Calculated properties

[LDA] Cd6SeSTe4 in P3, -2.4% axial strain in the [1-100] direction: atomic volume = 30 A^3/atom
[PBE+D3(BJ)] In4TeSe2S in P3m1, -1.2% axial strain in the [1-100] direction: atomic volume = 30 A^3/atom
[PBE] LaYAl2O6 in P4/mmm: atomic volume = 11 A^3/atom
[PET-OMat-S (machine-learned potential)] BiAsSe4 in Cm: atomic volume = 27 A^3/atom
[SevenNet-0 (machine-learned potential)] SnSiO4 in C2: atomic volume = 19 A^3/atom
[PBE] TiCuSn in P63mc: atomic volume = 17 A^3/atom
[PET-OMat-S (machine-learned potential)] Ge2N2O in Cmc21, -2% biaxial strain in the (010) plane: atomic volume = 14 A^3/atom [experimental value: unstrained Ge2N2O (Cmc21): volume 13.68 Å³/atom (diffraction)]
[PBEsol] GeSi2 in P3m1: atomic volume = 21 A^3/atom
[MACE-MPA-0+D3(BJ) (machine-learned potential)] InCu7O4 in P2/m: atomic volume = 14 A^3/atom
[revPBE] MgBi2TiO6 in R-3: atomic volume = 13 A^3/atom
[MACE-MPA-0+D3(BJ) (machine-learned potential)] YAlO3 in R-3: atomic volume = 11 A^3/atom [experimental value: YAlO3 (P63/mmc): volume 12.34 Å³/atom (diffraction)]
[PBE] CsCl-type RbI: atomic volume = 45 A^3/atom [experimental value: RbI (Fm-3m): volume 49.21 Å³/atom (diffraction)]